{"formula": "2H-TaS2", "sg": "P63/mmc", "xc": "r²SCAN", "minimum ħω_p over polarizations [eV]": 1.19, "ratio of the second-largest to the largest principal plasma energy": 1, "flat-surface solar absorptance [%]": 70, "visible light transmittance of a film 10 nm thick [%]": 73, "−Re(ε)/Im(ε) at a wavelength of 633 nm": 0.00, "reflectivity at 633 nm [%]": 21}
{"formula": "ZrMgN2", "sg": "#141", "xc": "r²SCAN", "bulk elastic modulus [GPa]": 198}
{"formula": "CaO", "sg": "P-6m2", "case": "temperature: 300", "xc": "Boltzmann equation in PET-MAD, on a structure that the potential relaxed and DFT didn't", "coherence (tunnelling) conductivity normalised to total κ_L at 300 K (BTE, MLIP force constants) [%]": 6.81, "relative contribution of four-phonon processes to the scattering of heat-carrying modes at 300 K, from the Boltzmann transport equation with a machine-learned potential [%]": 8.4, "thermal-conductivity-weighted median phonon mean free path at 300 K from the BTE with a machine-learning interatomic potential [nm]": 13.2, "MLIP lattice thermal conductivity in the a direction at 300 K from the phonon BTE [W/mK]": 12.77, "lattice thermal conductivity along the b axis at 300 K from the Boltzmann transport equation with a machine-learning potential [W/mK]": 12.77, "lattice thermal conductivity along the c axis at 300 K (BTE, MLIP) [W/mK]": 8.38, "experiment": "CaO (Fm-3m): thermal conductivity 30 W/(m K) (300 K)"}
{"formula": "IrKSe2", "sg": "#166", "xc": "r2SCAN+rVV10", "volume [Å³/atom]": 22.5}